Simulation summary

Task: estimate the DFT-PBEsol result for Sr2MnO3 (space group C2/c) (remark: not the ground state).
Answer: formation energy -2.3 eV per atom

Task: estimate the DFT (LDA) result for monoclinic Mo5V2 (space group C2/m, No. 12) (remark: doubtful: it includes the strain energy of another functional's geometry).
Answer: formation energy -0.1 eV per atom

Task: estimate the r2SCAN+rVV10 result for cubic rhodium germanide (space group F-43m, No. 216) (remark: doubtful: it includes the strain energy of another functional's geometry).
Answer: formation energy 0.0 eV per atom
Experimentally, RhGe (Pnma) has a formation enthalpy of -113.8 kJ/mol, or -0.5897 eV/atom (direct synthesis calorimetry).

Task: estimate the RPA@r2SCAN result for LaNi4Ge (space group Cmmm) (remark: doubtful: it includes the strain energy of another functional's geometry).
Answer: formation energy -0.4 eV per atom

Task: estimate the DFT-HSE06 result for C2P2Te3 (space group Pnma) (remark: doubtful: it includes the strain energy of another functional's geometry).
Answer: formation energy 0.9 eV per atom

Task: estimate the MACE-MPA-0+D3(BJ) (machine-learned potential) result for La2CCl2 (space group P-3m1).
Answer: formation energy -1.6 eV per atom

Task: estimate the r2SCAN-L result for orthorhombic Cu4NbRu2Ta (space group Pmm2, No. 25) (remark: doubtful: it includes the strain energy of another functional's geometry).
Answer: formation energy 0.0 eV per atom

Q: What does mBEEF give for La2Y2Ge2O (space group I4/mmm) (remark: doubtful: it includes the strain energy of another functional's geometry)?
A: The formation energy is -1.5 eV per atom.

Task: estimate the DFT-HSE06 result for Sc2CoGa (space group P4/mmm) (remark: doubtful: it includes the strain energy of another functional's geometry).
Answer: formation energy -0.6 eV per atom

Q: What does DFT-HSE06 give for Cs3SO4Cl (space group P-43m)?
A: The formation energy is -1.9 eV per atom.

Task: estimate the DFT-PBEsol result for orthorhombic Cd2O4SnZn (space group Imm2, No. 44).
Answer: formation energy -1.0 eV per atom

Task: estimate the mBEEF result for orthorhombic Au3GaLa4 (space group Pmm2, No. 25).
Answer: formation energy -0.9 eV per atom

Q: What does r2SCAN+rVV10 give for TaMoCo5Pt (space group P4/mmm)?
A: The formation energy is -0.1 eV per atom.

Q: What does DFT-r2SCAN give for triclinic CdPbSe4Sn2 (space group P-1, No. 2)?
A: The formation energy is -0.5 eV per atom.

Q: What does SevenNet-l3i5 (machine-learned potential) give for cubic Ag7O12Y (space group Im-3, No. 204)?
A: The formation energy is -0.3 eV per atom.

Task: estimate the DFT-HSE06 result for tetragonal C5NbZr4 (space group I4/m, No. 87).
Answer: formation energy -1.0 eV per atom

Task: estimate the DFT-HSE06 result for monoclinic Hg2S3Sn4Te3 (space group Pm, No. 6) (remark: doubtful: it includes the strain energy of another functional's geometry).
Answer: formation energy -0.2 eV per atom

Task: estimate the DFT-r2SCAN result for Ti2MnF9 (space group P-3m1).
Answer: formation energy -3.5 eV per atom

Task: estimate the DFT-PBEsol result for tetragonal Al5Co2Ni2Pt (space group P4mm, No. 99).
Answer: formation energy -0.7 eV per atom

Task: estimate the DFT-HSE06 result for orthorhombic AgAl3InRu2 (space group Amm2, No. 38).
Answer: formation energy -0.3 eV per atom

Q: What does DFT-r2SCAN give for HfTiNbN3 (space group P3m1)?
A: The formation energy is -1.6 eV per atom.

Q: What does DFT-PBEsol give for tetragonal As2Mg4N (space group I4/mmm, No. 139)?
A: The formation energy is -0.6 eV per atom.

Q: What does SevenNet-l3i5 (machine-learned potential) give for tetragonal F2OSb2Sr2Ti2 (space group I4/mmm, No. 139)?
A: The formation energy is -2.3 eV per atom.

Task: estimate the DFT-HSE06 result for tetragonal AgAuZn2 (space group P4/mmm, No. 123) (remark: doubtful: it includes the strain energy of another functional's geometry).
Answer: formation energy -0.1 eV per atom